Simulation summary

Task: estimate the PBEsol result for rhombohedral NaH₆SO₆F (R3, No. 146).
Answer: ΔEf -1.24 eV atom⁻¹

Q: What does PBEsol give for cubic Fe₅Ti₃ (Im-3m, No. 229)?
A: The N(E) within ~0.2 eV of EF is 0.669 states/eV per atom, the spin polarization P close to the Fermi level is 38.90 % and the maximum local spin moment is 2.390 μB.

Task: estimate the PBE result for monoclinic AlGa₇P₆Sb₂ (Pm, No. 6) (remark: doubtful: it includes the strain energy of another functional's geometry).
Answer: ΔEf -0.29 eV atom⁻¹

Q: What does PBE+D3(BJ) give for hexagonal ScB₅N₆ (P-6m2, No. 187) (lattice fixed to that of AlB₅N₆)?
A: The nearest-neighbor distance averaged over all atoms is 1.526 Å and the mean bond length between the Sc site and its 3 nearest neighbours is 1.526 Å.

Task: estimate the HSE06@PBE result for a two-dimensional (2D) nanosheet of GeBiSbTe₄.
Answer: EA 4.00 eV

Task: estimate the LAK result for tetragonal WSr₂TeO₈ (I-4, No. 82).
Answer: ΔEf -2.52 eV atom⁻¹

Q: What does HSE06@PBE give for trigonal ZrHf₂S₆ (P-3m1, No. 164) (-2.25% biaxial strain parallel to (0001))?
A: The computed band gap Eg is 1.52 eV.

Q: What does PBE give for orthorhombic InAl (Imma, No. 74)?
A: The mass density is 5.278 g/cc, the nearest-neighbor distance averaged over all atoms is 3.125 Å, the a-axis length is 6.376 Å, the b lattice parameter is 8.956 Å and the lattice parameter c is 6.250 Å.

Q: What does PBEsol give for cubic K₂TeCl₆ (Fm-3m, No. 225) (at 1 GPa)?
A: The atomic volume is 26.7 Å³ per atom.
In the lab, K2TeCl6 (Fm-3m) at ambient pressure shows a volume of 28.96 Å³/atom (diffraction).

Task: estimate the LDA result for hexagonal InSc₂ (P6₃/mmc, No. 194).
Answer: N(E) within ~0.2 eV of EF 1.524 states/eV per atom

Q: What does HSE06 give for trigonal WSTe (P-3m1, No. 164) (ordered P-3m1 structure with 10% unlike-atom pairs)?
A: The computed band gap Eg is 0.63 eV.

Q: What does LDA give for wurtzite InSb (P6₃mc, No. 186) (remark: without LO-TO splitting)?
A: The maximum zone-center phonon frequency (no LO-TO splitting) is 180 cm⁻¹.
When InSb (zincblende, F-43m) is measured, the highest zone-centre phonon is 179.6 cm⁻¹ (300 K, polarized micro-Raman).

Q: What does PBE give for rhombohedral SnSi₆C₇ (R3m, No. 160) (remark: doubtful: it includes the strain energy of another functional's geometry)?
A: The ΔEf is 0.01 eV atom⁻¹.

Task: estimate the PET-OMat-S (machine-learned potential) result for orthorhombic Sn₂Cu₂AuAg₃ (Amm2, No. 38).
Answer: atomic volume 18.0 Å³ per atom

Q: What does LDA give for rhombohedral Re₃NbS₄Te₄ (R3m, No. 160)?
A: The ΔEf is -0.59 eV atom⁻¹.

Task: estimate the r²SCAN result for tetragonal HgCdS₂ (P-4m2, No. 115).
Answer: lowest ω_opt(Γ) (< 0 if imaginary) 31.01 cm⁻¹